Manganese on the silver site ($\mathrm{Mn_{Ag}}$) in AgNCO (space group P2$_{1}$/m) (1 in 8) was studied in rVV10, where its calculated max. energy gap near E$_{F}$ equals 0.964 eV and its calculated energy of the lowest unoccupied state relative to the highest occupied state equals 0.662 eV. A neutral missing zinc atom ($\mathrm{v_{Zn}}$) in La$_{2}$NiZnO$_{6}$ (space group C2/m) (40-atom cell) was studied in DD-r2SCANH, where its calculated max. energy gap near E$_{F}$ equals 1.343 eV, its calculated energy of the lowest unoccupied state relative to the highest occupied state equals 0.000 eV, its total spin moment m$_{s}$ of the cell equals 2 μ_B and its maximum site-projected spin moment equals 0.226 μ_B. α-Si$_{3}$N$_{4}$ was studied in DD-RSH-CAM, where its calculated max. energy gap near E$_{F}$ equals 7.359 eV and its calculated energy of the lowest unoccupied state relative to the highest occupied state equals 7.359 eV. Experimentally, it has an optical gap of 5.6 eV (powder, diffuse reflectance edge). Within HSE, lead on the lithium site ($\mathrm{Pb_{Li}}$) in LiCdPSe$_{4}$ (space group I$\bar{4}$) (1 in 5) is found to have a calculated max. energy gap near E$_{F}$ of 2.015 eV and a calculated energy of the lowest unoccupied state relative to the highest occupied state of 0.000 eV. MgZrRhIn (space group F-43m) was studied in HSE, where its calculated max. energy gap near E$_{F}$ equals 0.762 eV and its calculated energy of the lowest unoccupied state relative to the highest occupied state equals 0.762 eV. Within SCAN+rVV10, a neutral missing oxygen atom ($\mathrm{v_{O}}$) in La$_{2}$OS$_{2}$ (space group Ibam) (30-atom cell) (remark: doubtful: the moment doesn't fit the electron count, so bands are partly filled on this k-mesh) is found to have a calculated max. energy gap near E$_{F}$ of 1.511 eV and a calculated energy of the lowest unoccupied state relative to the highest occupied state of 0.000 eV. Rhenium on the platinum site ($\mathrm{Re_{Pt}}$) in tetragonal PtS (1 in 16) was studied in r2SCAN+rVV10 (remark: doubtful: the cell's symmetry or starting geometry may have kept it from a lower structure), where its calculated max. energy gap near E$_{F}$ equals 0.323 eV and its calculated energy of the lowest unoccupied state relative to the highest occupied state equals 0.059 eV. Experiment gives undoped PtS (P42/mmc) a band gap of 0.64 eV (thermal gap). Within N12-SX, alpha-SrTa$_{2}$O$_{6}$ is found to have a calculated max. energy gap near E$_{F}$ of 5.060 eV and a calculated energy of the lowest unoccupied state relative to the highest occupied state of 5.060 eV. Experimentally, it has a band gap of 4.4 eV (powder, diffuse-reflection absorption spectroscopy). Neutral sulfur on the lead site ($\mathrm{S_{Pb}}$) (site 1 of 2) in Pb$_{3}$SnS$_{4}$ (space group Amm2) (24-atom cell) was studied in r2SCAN+rVV10, where its calculated max. energy gap near E$_{F}$ equals 0.283 eV and its calculated energy of the lowest unoccupied state relative to the highest occupied state equals 0.226 eV. KNaS (space group P4/nmm) was studied in mTASK, where its calculated max. energy gap near E$_{F}$ equals 6.892 eV and its calculated energy of the lowest unoccupied state relative to the highest occupied state equals 6.892 eV. Within N12, eulytite (Bi$_{4}$Si$_{3}$O$_{12}$) is found to have a calculated max. energy gap near E$_{F}$ of 4.220 eV and a calculated energy of the lowest unoccupied state relative to the highest occupied state of 4.220 eV. Experiment gives it an optical gap of 4.35 eV (single crystal, transmission cut-off wavelength). Tellurium on the chlorine site ($\mathrm{Te_{Cl}}$) in LiAgCl$_{2}$ (space group P$\bar{4}$m2) (1 in 16) was studied in HSE, where its calculated max. energy gap near E$_{F}$ equals 1.709 eV, its calculated energy of the lowest unoccupied state relative to the highest occupied state equals 1.428 eV, its total spin moment m$_{s}$ of the cell equals 1 μ_B and its maximum site-projected spin moment equals 0.425 μ_B. Within LDA, a neutral Se vacancy (4-fold site) in a sheet of AgBSe2 (32-atom cell) is found to have a calculated max. energy gap near E$_{F}$ of 1.098 eV and a calculated energy of the lowest unoccupied state relative to the highest occupied state of 1.098 eV. Neutral interstitial hydrogen ($\mathrm{H_{i}}$) in RaB$_{2}$PbO$_{6}$ (space group R$\bar{3}$) (40-atom cell) was studied in rVV10, where its calculated max. energy gap near E$_{F}$ equals 1.809 eV and its calculated energy of the lowest unoccupied state relative to the highest occupied state equals 1.809 eV. Within HSE, silver on the germanium site ($\mathrm{Ag_{Ge}}$) in Ba$_{2}$GeP$_{2}$ (space group P2$_{1}$/c) (1 in 8) is found to have a calculated max. energy gap near E$_{F}$ of 0.845 eV and a calculated energy of the lowest unoccupied state relative to the highest occupied state of 0.000 eV. Within HSE, yttrium on the titanium site ($\mathrm{Y_{Ti}}$) in tetragonal SrTiO$_{3}$ (1 in 8) is found to have a calculated max. energy gap near E$_{F}$ of 3.134 eV, a calculated energy of the lowest unoccupied state relative to the highest occupied state of 0.000 eV and a maximum site-projected spin moment of 0.093 μ_B. In experiments on undoped SrTiO3 (perovskite, I4/mcm), the band gap is 3.22 eV (single crystal, 8 K, photoluminescence). Within HSE, In substituting for Hg (site 3 of 3) in Cd2Hg3Zn2Te7 (space group P1) (1 in 6) is found to have a calculated max. energy gap near E$_{F}$ of 0.731 eV and a calculated energy of the lowest unoccupied state relative to the highest occupied state of 0.000 eV. Lead on the scandium site ($\mathrm{Pb_{Sc}}$) in Sc$_{3}$GaO$_{6}$ (space group R$\bar{3}$) (1 in 12) was studied in TM, where its calculated max. energy gap near E$_{F}$ equals 2.076 eV and its calculated energy of the lowest unoccupied state relative to the highest occupied state equals 0.123 eV. CsLiSeO$_{4}$ (space group F$\bar{4}$3m) was studied in CAM-B3LYP, where its calculated max. energy gap near E$_{F}$ equals 9.232 eV and its calculated energy of the lowest unoccupied state relative to the highest occupied state equals 9.232 eV. A neutral missing titanium atom ($\mathrm{v_{Ti}}$) in MgLu$_{2}$TiO$_{6}$ (space group P2$_{1}$/c) (40-atom cell) was studied in HSE, where its calculated max. energy gap near E$_{F}$ equals 2.917 eV, its calculated energy of the lowest unoccupied state relative to the highest occupied state equals 1.341 eV, its total spin moment m$_{s}$ of the cell equals 4 μ_B and its maximum site-projected spin moment equals 0.749 μ_B. Zn2SiO4-V (space group Imma) was studied in HSE, where its calculated max. energy gap near E$_{F}$ equals 4.097 eV and its calculated energy of the lowest unoccupied state relative to the highest occupied state equals 4.097 eV. When Zn2SiO4 (willemite, R-3) is measured, the band gap is 5.4 eV. Within HSE, Be$_{3}$Zn$_{3}$SeTe$_{5}$ (space group P3m1) is found to have a calculated max. energy gap near E$_{F}$ of 1.938 eV and a calculated energy of the lowest unoccupied state relative to the highest occupied state of 1.938 eV. ZrVAt$_{6}$ (space group P$\bar{3}$1m) was studied in HSE06+D3(BJ), where its calculated max. energy gap near E$_{F}$ equals 1.560 eV, its calculated energy of the lowest unoccupied state relative to the highest occupied state equals 1.560 eV and its maximum site-projected spin moment equals 2.614 μ_B. Within r²SCAN, germanium on the gallium site ($\mathrm{Ge_{Ga}}$) in ordered AgGaS$_{0.5}$Se$_{1.5}$ (space group C2) (1 in 8) is found to have a calculated max. energy gap near E$_{F}$ of 0.606 eV and a calculated energy of the lowest unoccupied state relative to the highest occupied state of 0.000 eV. Indium on the selenium site ($\mathrm{In_{Se}}$) in PdSe$_{2}$O$_{5}$ (space group C2/c) (1 in 8) was studied in HSE (remark: doubtful), where its calculated max. energy gap near E$_{F}$ equals 1.504 eV. Within HSE06+D3(BJ), a neutral Se vacancy in CdHg2S2Se (space group C2) (24-atom cell) is found to have a calculated max. energy gap near E$_{F}$ of 2.204 eV and a calculated energy of the lowest unoccupied state relative to the highest occupied state of 2.204 eV. Ag$_{6}$TeO$_{6}$ (space group R$\bar{3}$) was studied in HSE, where its calculated max. energy gap near E$_{F}$ equals 1.206 eV and its calculated energy of the lowest unoccupied state relative to the highest occupied state equals 1.206 eV. In$_{3}$PAsSb (space group Pmm2) was studied in r2SCAN0, where its calculated max. energy gap near E$_{F}$ equals 1.037 eV and its calculated energy of the lowest unoccupied state relative to the highest occupied state equals 1.037 eV. Magnesium on the aluminum site ($\mathrm{Mg_{Al}}$) (site 1 of 3) in Al$_{7}$NAs$_{6}$ (space group R3) (1 in 21) was studied in HSE, where its calculated max. energy gap near E$_{F}$ equals 1.855 eV, its calculated energy of the lowest unoccupied state relative to the highest occupied state equals 0.000 eV and its maximum site-projected spin moment equals 0.065 μ_B. Within HSE, In$_{5}$AlP$_{2}$As$_{4}$ (space group P3m1) is found to have a calculated max. energy gap near E$_{F}$ of 0.859 eV and a calculated energy of the lowest unoccupied state relative to the highest occupied state of 0.859 eV. Within r2SCAN0, a neutral missing arsenic atom ($\mathrm{v_{As}}$) in ordered Ga$_{0.5}$Al$_{0.5}$P$_{0.75}$As$_{0.25}$ (space group Pm) (32-atom cell) (remark: doubtful: a hybrid seldom loses a moment, so this one has probably kept a false state from its start) is found to have a calculated max. energy gap near E$_{F}$ of 1.492 eV, a calculated energy of the lowest unoccupied state relative to the highest occupied state of 0.000 eV, a total spin moment m$_{s}$ of the cell of 0.000 μ_B and a maximum site-projected spin moment of 0.000 μ_B. Within MS1, silicon on the germanium site ($\mathrm{Si_{Ge}}$) in Ca$_{2}$GeS$_{4}$ (space group Ama2) (1 in 4) is found to have a calculated max. energy gap near E$_{F}$ of 3.149 eV and a calculated energy of the lowest unoccupied state relative to the highest occupied state of 3.149 eV.